HSE06 predicts that NbTiCN (space group R3m, #160) (external pressure of 7.5 GPa) has a minimum optical phonon frequency ω$_{min}$ at the Γ point (imaginary modes negative) of 193.0 1/cm. HISS predicts that Sc$_2$AlGaN$_4$ (space group C2/m, #12) (remark: doubtful) has a conduction-band effective mass of 0.42 m₀. PBEsol predicts that SnGe (space group F-43m) (+4.5% biaxial strain in the (001) plane) (remark: doubtful) has an ab-plane electron-phonon resistivity at room temperature of 17.98 uOhm cm, a c-axis resistivity due to electron-phonon scattering at room temperature of 22.71 uOhm cm, an electron-phonon coupling strength λ of 0.061 and an electron mean free path (EMFP) at room temperature of 63.98 nm. SevenNet-l3i5 (machine-learned potential) predicts that PdAu$_4$Sn (space group C2/m, #12) has a K$_0$ of 113 GPa. r2SCAN gives HfPd$_2$Mg (space group P6$_3$/mmc, #194) a bulk resistivity at room temperature of 21 uOhm cm. MACE-MPA-0 (machine-learned potential) predicts that ZrCuGe (space group P-62m, #189) has a K$_0$ of 128 GPa. PBEsol gives La$_2$Ni$_4$ZnGe$_3$ (space group P-4m2, #115) (keeping the La$_2$Rh$_4$ZnGe$_3$ lattice) a calculated band gap of 0.0 eV. PBEsol predicts that Sr$_4$PbS$_5$ (space group I4/m, #87) has a static ε$_r$ of 24. GLLB-SC gives CaHgZnS$_3$ (space group P3m1, #156) a conduction-band effective mass of 0.18 m₀. SevenNet-l3i5 (machine-learned potential) gives Sc$_2$SbBi (space group P6$_3$/mmc, #194) an atomic volume of 27 Å³/atom. r2SCAN gives Na2LiS3 (space group Cm) a heat of formation of -1.0 eV atom⁻¹. r2SCAN predicts that BaSr$_3$Cl$_4$F$_4$ (space group I4mm, #107) has a heat of formation of -3.4 eV atom⁻¹. rev-vdW-DF2 gives Cu$_6$Al$_2$B (space group Fm-3m, #225) (remark: doubtful: it includes the strain energy of another functional's geometry) a heat of formation of 0.1 eV atom⁻¹. HSE06+BSE gives Fr$_2$NaGaCl$_5$F (space group I4mm, #107) (strained +3.6% in shear between [110] and [001]) an E$_B$ of the lowest-lying direct exciton of 0.921 eV, an energy of the first bright exciton of 3.522 eV and a refractive index n at 589 nm with electron-hole interaction of 1.872. mBEEF gives MgRh5 (space group R32) a D(E) averaged from about 0.2 eV below to about 0.2 eV above E$_F$ of 1.319 states/eV per atom. GFN1-xTB (tight binding) predicts that Si$_3$Ge$_2$Sn (space group I-4m2, #119) has a Voigt–Reuss–Hill shear modulus of 33.49 GPa, an E$_{VRH}$ of 87.84 GPa, a second-order elastic constant C$_{11}$ of 131.0 GPa, a second-order elastic constant C$_{12}$ of 41.39 GPa, a second-order elastic constant C$_{13}$ of 60.34 GPa and a second-order elastic constant C$_{33}$ of 112.3 GPa. PET-MAD-S 1.6 (machine-learned potential) gives Li4NBr (space group R-3m) an atomic volume of 14 Å³/atom. r2SCAN predicts that hexagonal CrSi$_2$ (uniaxially strained by +3% along [11-20]) has a calculated band gap of 0.5 eV. In experiments on unstrained CrSi2 (P6222), the band gap is 0.3 eV (approximate). GFN1-xTB (tight binding) gives MnP-type NiSi (uniaxially strained by -2% along [100]) (remark: doubtful: it relaxed to a cell whose proportions differ from the given one's by over 8%) an atomic volume of 14 Å³/atom. When unstrained NiSi (Pnma) is measured, the volume is 12.09 Å³/atom (diffraction). MACE-MPA-0 (machine-learned potential) predicts that Sb$_2$GeO$_5$ (space group Cmc2$_1$, #36) has a largest normal-mode wavenumber at the simulation cell's Brillouin-zone center of 796.1 1/cm. PBEsol predicts that Co$_3$AsTe$_4$ (space group I-42m, #121) has a D(E) averaged from about 0.2 eV below to about 0.2 eV above E$_F$ of 0.932 states/eV per atom, a spin polarisation in the vicinity of the Fermi level of -4.20 % and a maximum local spin moment of 0.563 μB. PBEsol gives Al$_2$RuGa$_3$ (space group R-3m, #166) an atomic volume of 15 Å³/atom. r2SCAN gives YCo$_4$Ga (space group F-43m, #216) (uniaxially strained by -2% along [001]) (remark: without LO-TO splitting) a highest-frequency Γ mode without LO–TO splitting of 290 1/cm. HSE06 predicts that Rb$_2$SnCl$_2$I$_4$ (space group C2/m, #12) (remark: without LO-TO splitting) has a highest-frequency Γ mode without LO–TO splitting of 276 1/cm.